First-principles data

According to PBE, cubic BaF2 (space group Fm-3m) has a volume of 20.5 Å3/atom. Experimentally, BaF2 (Fm-3m) has a volume of 19.86 Å³/atom (diffraction).

According to PBEsol, Ca2NH (space group R-3m, #166) has a bulk modulus B of 56 GPa.